Benchmark for C7H11ClN2OS (C2)

Volume. Calculations give 10.05 Å³/atom with r²SCAN+rVV10. Measurements give 10.41 Å³/atom (173 K, diffraction).